{"formula": "monoclinic Nb2Ru5Ti3", "sg": "P2/m", "xc": "AM05", "density of states within about 0.2 eV of the Fermi level [states/eV per atom]": 0.716}
{"formula": "TaMoN2", "sg": "P3m1", "xc": "WC", "density of states within about 0.2 eV of the Fermi level [states/eV per atom]": 0.329}
{"formula": "tetragonal NbO4Sb", "sg": "P4/mmm", "xc": "PBEsol", "remark": "doubtful", "density of states within about 0.2 eV of the Fermi level [states/eV per atom]": 0.304}
{"formula": "tetragonal WSi2", "sg": "I4/mmm", "xc": "PBE", "density of states within about 0.2 eV of the Fermi level [states/eV per atom]": 0.089, "shear modulus (Hill average) [GPa]": 190.1, "Young's modulus (Hill average) [GPa]": 442.3, "energy relative to the P6222 structure [meV/atom]": -68.28, "Poisson's ratio (Hill average)": 0.163, "longitudinal speed of sound in a polycrystal [km/s]": 6.973, "observed": "shear modulus = 204 GPa, Young's modulus = 468 GPa, Poisson's ratio = 0.14"}
{"formula": "cubic Cu4MgSn", "sg": "F-43m", "xc": "BLYP", "remark": "doubtful", "density of states within about 0.2 eV of the Fermi level [states/eV per atom]": 0.142}
{"formula": "hexagonal Pt5Sr", "sg": "P6/mmm", "case": "on the lattice of CaPt5", "xc": "PW91", "density of states within about 0.2 eV of the Fermi level [states/eV per atom]": 0.563}
{"formula": "hexagonal C3Mo2W", "sg": "P-6m2", "xc": "r²SCAN", "density of states within about 0.2 eV of the Fermi level [states/eV per atom]": 0.184}
{"formula": "hexagonal Cu2La", "sg": "P6/mmm", "case": "at 4.5 GPa", "xc": "PBEsol", "density of states within about 0.2 eV of the Fermi level [states/eV per atom]": 0.593, "mean Fermi velocity [10⁵ m/s]": 5.414, "Drude plasma energy (mean over directions) [eV]": 5.399, "Drude plasma energy (in the basal plane) [eV]": 5.784, "Drude plasma energy (along c) [eV]": 4.532, "resistivity times mean free path, ρλ (mean over directions) [10⁻¹⁶ Ω m²]": 10.60}
{"formula": "monoclinic GeSi3Ti3Zr", "sg": "Pm", "case": "+1.5% biaxial strain in the (010) plane, other dimensions held", "xc": "PBEsol", "density of states within about 0.2 eV of the Fermi level [states/eV per atom]": 0.323, "energy relative to the unstrained cell [meV/atom]": 7.136, "mean in-plane stress, positive in tension [GPa]": 4.803}
{"formula": "trigonal CrS2Se2Ta", "sg": "P3m1", "case": "+1.5% biaxial strain in the (0001) plane, other dimensions held", "xc": "rev-vdW-DF2", "density of states within about 0.2 eV of the Fermi level [states/eV per atom]": 0.571, "energy relative to the unstrained cell [meV/atom]": 5.683, "mean in-plane stress, positive in tension [GPa]": 3.148}
{"formula": "face-centered cubic platinum", "xc": "PBE", "density of states within about 0.2 eV of the Fermi level [states/eV per atom]": 1.884, "mean Fermi velocity [10⁵ m/s]": 4.086, "shear modulus (Hill average) [GPa]": 51.83, "Young's modulus (Hill average) [GPa]": 145.3, "elastic constant C11 [GPa]": 301.0, "elastic constant C12 [GPa]": 218.9, "observed": "shear modulus = 64.1 GPa, Young's modulus = 170 GPa (fcc), C11 = 347 GPa (fcc), C12 = 245.8 GPa (single crystal, 300 K, inelastic X-ray scattering)"}
{"formula": "hexagonal silver(I) oxide", "sg": "P-3m1", "case": "+4.5% biaxial strain in the (0001) plane", "xc": "LDA", "density of states within about 0.2 eV of the Fermi level [states/eV per atom]": 0.547, "mean Fermi velocity [10⁵ m/s]": 4.351, "energy relative to the unstrained cell [meV/atom]": 12.52, "mean in-plane stress, positive in tension [GPa]": 3.098}